DFT results

With revPBE+D3(BJ), we obtain for Al substituting for Zn in Mg5ZnO6 (P2/m) (1 in 4) (remark: doubtful: it includes the strain energy of another functional's geometry) a substitution energy E_sub of -1.1 eV.
With HSE06+D3(BJ)-ATM, we obtain for a two-dimensional (2D) nanosheet of WMoSe4 (No. 59) (2 layers) an ionisation energy of 5.4 eV.
Calculations on the (010) facet of NbWB2 (No. 38) (4.8 Å film) with PBE yield a calculated E_gap of 0.0 eV.
With PBEsol, we obtain for WTiO4 (No. 14) a formation energy per atom of -2.5 eV atom⁻¹.
With LDA, we obtain for a sheet of CrPS4 (C2/m) (1 layer) an ionisation energy of 5.6 eV.
With MACE-MPA-0+D3(BJ) (machine-learned potential), we obtain for Sc3InGa2N6 (No. 12) a formation energy per atom of -1.0 eV atom⁻¹.
Calculations on the (100) surface of VNbO4 (Imm2) (3.9 Å film) with PBEsol yield an ionisation energy of 4.0 eV.
Calculations on Co2Cu (No. 10) with PET-OMat-S (machine-learned potential) yield an average volume per atom of 11 A^3/atom.
Calculations on K4HgAsP (No. 160) with PBE0@PBE yield a calculated E_gap of 2.2 eV.
With rSCAN, we obtain for BaCl2 (P-62m) (remark: doubtful: it includes the strain energy of another functional's geometry) a formation energy per atom of -2.9 eV atom⁻¹. In the lab, BaCl2 (Pnma) shows a formation enthalpy of -858.6 kJ/mol.
With PBEsol, we obtain for MgHgZn3S5 (No. 160) (remark: without LO-TO splitting) a maximum zone-center phonon frequency (no LO-TO splitting) of 389 cm^-1.
With SCAN, we obtain for CaSn3Ta4O14 (R-3m) (remark: doubtful: it includes the strain energy of another functional's geometry) an E_mix (ref. Ca2Ta2O7 and Sn2Ta2O7, both Fd-3m) of -2.774 meV/atom.
With PBEsol, we obtain for AlAg (P4/mmm) an average volume per atom of 16 A^3/atom. In experiments on AlAg (R-3m), the volume is 17.18 Å³/atom (diffraction).
Calculations on the (010) facet of GeSi3 (No. 31) (7.8 Å film, hydrogen-capped) with PBEsol yield an ionisation energy of 4.7 eV.
With WC, we obtain for the (100) surface of Pt2GeSi (Pmma) (7.5 Å film) a density of states within about 0.2 eV of the Fermi energy of 0.284 states/eV per atom.
Calculations on a Pb atom occupying an In lattice site (site 1 of 2) in AgCuIn2Te4 (No. 82) (1 in 8) with HSE06 (remark: doubtful) yield a net μ_spin per cell of 1 Bohr magnetons.